Simulation summary

[DD-RSH-CAM with spin-orbit coupling] orthorhombic BaGeSi (Pmn2_1): theoretical bandgap energy = 1.1 eV
[PBEsol, with HSE06's band energies] chalcopyrite CuBTe2, carriers: holes: hole mobility μ_h along the most favorable axis, calculated with full matrix elements = 3800 cm2/V·s, basal-plane hole mobility (tetragonal, trigonal or hexagonal crystal) = 2400 cm2/V·s, c-axis hole mobility (tetragonal, trigonal or hexagonal crystal) = 3800 cm2/V·s, weighted hole mobility μ(m*_DOS/m_e)^(3/2) = 670 cm2/V·s, hole transport lifetime τ_tr = 540 fs, magnitude of the Seebeck coefficient at a hole concentration of 10¹⁸ cm⁻³ in that model = 300 uV/K
[AMSET (on HSE06's bands)] monoclinic Te3Se (C2): photodiode electron mobility μ_n = 891.3 cm2/V·s, mobility μ_p of holes in the photodiode material = 453.2 cm2/V·s
[r²SCAN] MoO2Cl2 (Cc): mean atomic volume = 22 Å^3/atom
[GGA-PBEsol] cubic Sr2AlRhO6 (Fm-3m), (110) facet: workfunction = 5.5 eV
[r²SCAN] cubic Zr4Ru7As6 (Im-3m): ρ = 9.39 g/cc, energy relative to competing phases = -25 meV atom⁻¹, cohesive energy = 5.72 eV/atom, DOS at E_F = 0.48 per eV per atom
[HSE06+D3] cubic ScSb (F-43m): mean atomic volume = 34 Å^3/atom [expt.: ScSb (Fm-3m): volume 25.14 Å³/atom (diffraction)]
[r²SCAN] tetragonal InSnSbO6 (P4_2nm), temperature: 300: c-axis lattice thermal conductivity at 300 K from the Boltzmann transport equation with r2SCAN = 32.56 W/mK